DFT results

Crystal	Space group	System	lab value	Functional	Remark	Result
Sb2SnTe4	I-4m2	-1% [001] uniaxial strain	unstrained Sb2SnTe4 (R-3m): volume = 31.94 Å³/atom (diffraction)	PBEsol	-	atomic volume 32 Å3/atom
LaZn	Pm-3m	-	volume = 26.37 Å³/atom (diffraction)	r2SCAN	-	atomic volume 27 Å3/atom
HgZn4S5	I-4m2	-	-	LDA	-	lowest optical phonon frequency at Γ (imaginary shown as negative) 32.08 cm⁻¹
N4NbZr3	I4/mmm	-	-	PBE	-	atomic volume 12 Å3/atom
AsBInN	R3m	lattice fixed to that of InBNP	-	HSE06	-	calculated lowest direct bandgap 0.374 eV
ClO4Tl	F-43m	biaxially strained by +2.25% in the (110) plane	unstrained ClO4Tl (F-43m): volume = 18.36 Å³/atom (diffraction)	PBE	-	atomic volume 20 Å3/atom
CdO6Pb2W	Imm2	-	-	PBEsol	-	E_f -1.6 eV atom⁻¹
Ba2O6VZr	P4/mmm	-	-	PBE	-	E_f -3.0 eV atom⁻¹
In3N8Sc2Y3	Pm	-1.5% [010] uniaxial strain	-	PBE	-	lattice constant a 6.403 Å; cell parameter along the b axis 3.631 Å; unit-cell parameter c 11.29 Å; ρ_calc 5.147 g/cm3; mean nearest-neighbour distance 2.171 Å; minimum first-shell distance around Sc 2.090 Å
Sn3SiO8	R-3	-	-	LAK	-	electron band mass 0.22 m₀
Sn3ZnO4	-	sheet, +3% biaxial strain in its plane	-	HSE06@PBE	-	calculated energy band gap 3.4 eV
Ge2CO6	C222	on the lattice of Si2CO6	-	PBEsol+D3	doubtful	m_h* (harmonic average over directions) 2.774 m₀